Simulation summary

* Pd2AgZn in Fm-3m: DFT (PBEsol) electron-phonon interaction constant lambda 0.109, electron mean free path (EMFP) at 300 K 53.84 nm
* orthorhombic Na$_{3}$InP$_{2}$ in Ibam, biaxial ε$_{∥}$ = -3%, (001) plane: r²SCAN+D3(BJ)-ATM lowest zone-centre optic mode frequency (negative when imaginary) 25.21 1/cm, average electronic part of the relative permittivity 6.746, direction-averaged n(0) 2.597
* orthorhombic NbMo$_{2}$Si$_{6}$ in C222: DFT (PBEsol) electronic DOS in a window of about ±0.2 eV centered on the Fermi energy 0.281 states/eV per atom
* orthorhombic Ag$_{2}$TiSeTe$_{2}$ in Cmc2$_{1}$: BEEF-vdW computed VBM–CBM gap 0.3 eV
* baddeleyite-type scandium oxyfluoride: MS0 average volume per atom 12 Å3/atom [lab value: volume = 11.46 Å³/atom (diffraction)]
* rhombohedral LaAgSSe in R-3m: r2SCAN meta-GGA (remark: without LO-TO splitting) highest optical phonon frequency at Γ 267 1/cm
* Na2LiRhH6 in Fm-3m: HSE06 hybrid DFT computed VBM–CBM gap 4.2 eV
* rhombohedral ZnTlAs$_{3}$O$_{6}$ in R3: DFT (PBEsol) computed smallest direct gap 2.834 eV
* rhombohedral Sc$_{6}$GaN$_{7}$ in R-3: DFT (PBEsol) elastic stiffness constant C$_{13}$ 102.7 GPa, elastic stiffness constant C$_{33}$ 433.0 GPa, elastic stiffness constant C$_{44}$ 136.9 GPa, Voigt-Reuss-Hill Poisson ratio ν$_{VRH}$ 0.219, polycrystalline P-wave velocity 9.271 km/s, transverse acoustic velocity v$_{T}$ in polycrystalline form 5.561 km/s
* trigonal Al$_{6}$P$_{3}$As$_{2}$Sb in P3m1: DFT (PBEsol) Debye temperature Θ$_{D}$ from the average sound velocity 405.3 K
* rhombohedral Ba$_{2}$SrLu$_{4}$O$_{9}$ in R3: r2SCAN meta-GGA ρ$_{calc}$ 7.912 g/cm3, mean distance to the closest neighbouring atom 2.253 Å, a 5.951 Å, lattice parameter c 24.76 Å, average bond length from Ba to its 3 closest atoms 2.700 Å, average bond length from Sr to its 3 closest atoms 2.511 Å
* LaGaCO in R-3m: DFT (PBEsol) E$_{f}$ -1.2 eV per atom
* Sr3Sc2O5Se in P4/mmm: DFT-LDA (remark: doubtful: it includes the strain energy of another functional's geometry) E$_{f}$ -3.3 eV per atom
* orthorhombic CsNaMg$_{2}$AsP in Imm2: r2SCAN meta-GGA average volume per atom 28 Å3/atom
* monoclinic Mg$_{2}$TeS in Cm: TASK computed VBM–CBM gap 3.8 eV
* MgHg4STe4 in I-4m2: N12 elastic stiffness constant C$_{44}$ 17.78 GPa, Voigt-Reuss-Hill Poisson ratio ν$_{VRH}$ 0.346, polycrystalline P-wave velocity 2.877 km/s, transverse acoustic velocity v$_{T}$ in polycrystalline form 1.397 km/s, Debye temperature Θ$_{D}$ from the average sound velocity 145.9 K